Crystal, Space group, System, Theory, Remark, Calculated E_gap [eV], experiment
BaCu2O2, I41/amd, -, HSE06, -, 2.58, -
monoclinic indium trihydroxide (In(OH)3), "Cc, #9", -, HSE06, -, 4.65, "In(OH)3 (cubic, Im-3): band gap = 4.99 eV (powder, UV-vis diffuse reflectance)"
tetragonal YNbN2Cl2, "I4mm, #107", -, HSE06, -, 1.72, -
orthorhombic YHfRh2 intermetallic, "Cmcm, #63", -, r2SCAN+rVV10, -, 0.00, -
Nowotny chimney-ladder Rh17Ge22, -, -, r2SCAN, -, 0.00, -
monoclinic sodium thallium fluoride (NaTl2F4), "C2/m, #12", -, HSE06, -, 3.74, -
D019 Fe3Sn, "P6_3/mmc, #194", -, r2SCAN, -, 0.00, -
triclinic Pb2BI7, "P1, #1", -, r2SCAN+rVV10, -, 2.77, -
tetragonal Ti4Re2Hg intermetallic, "P4/nmm, #129", -, HSE06, -, 0.00, -
tetragonal ordered GaSb0.5P0.5, "I-42d, #122", -, HSE06, -, 1.62, -
rhombohedral LiCe3N3Te2, "R3m, #160", -, r2SCAN+rVV10, -, 0.45, -
trigonal GaAlSeS2, "P-3m1, #164", -, optB86b-vdW, -, 1.57, -
tetragonal Nd4CdS5F4, "P4/nmm, #129", -, r2SCANh, 4f levels left out, 1.48, -
rhombohedral thallium samarium indium selenide (Tl8Sm7InSe16), "R-3m, #166", -, HSE06, 4f levels left out, 0.48, -
tetragonal potassium palladium hydride (K2PdH4), "I4/mmm, #139", -, HSE06, -, 3.93, -
hexagonal scandium oxysulphide (Sc2O2S), "P6_3/mmc, #194", -, HSE06, -, 3.19, -
kyawthuite (bismuth antimonate), -, -, r2SCAN, -, 3.36, -
rhombohedral FrSbO3, "R-3, #148", -, HSE06+D3, -, 4.34, -
InGaS3, Cc, -, HSE06, -, 3.02, InGaS3 (P61): band gap = 2.73 eV (imaging spectroscopic ellipsometry)
trigonal lithium zinc aluminum fluoride (LiZnAlF6), "P-31c, #163", -, HSE06, -, 8.57, -
rhombohedral copper hafnium bromide (Cu2HfBr6), "R-3, #148", -, HSE06, -, 3.03, -
monoclinic Cu3I2Cl, "P2_1/c, #14", -, r2SCAN+rVV10, -, 1.69, -
Na2SrCaAs2, P4/nmm, -, HSE06, -, 1.44, -
Ra2FeNbO6, Fm-3m, -, r2SCAN, -, 1.72, -
rhombohedral ThZnPN, "R-3m, #166", -, HSE06, -, 1.84, -
tetragonal Th4Rh4PbSn intermetallic, "P4/m, #83", -, r2SCAN, -, 0.00, -
Pd2B, Pnnm, -, r2SCAN, -, 0.00, -
Li2SrO2, P-3m1, -, r2SCAN, -, 4.08, -
monoclinic palladium zirconium telluride (PdZrTe4), "P2/m, #10", -, r2SCAN+rVV10, -, 0.00, -
trigonal Cd3PCl3, "P-3m1, #164", -, HSE06, -, 2.91, Cd3PCl3 (phase not stated): optical gap = 2.7 eV (UV-visible absorption)
CdSb2S4, C2/m, -, r2SCAN, -, 1.61, -
orthorhombic lanthanum platinum germanide (LaPtGe), "Pnma, #62", no spin, r2SCAN, -, 0.00, "LaPtGe (I41md): band gap = 0 eV (a metal, no gap)"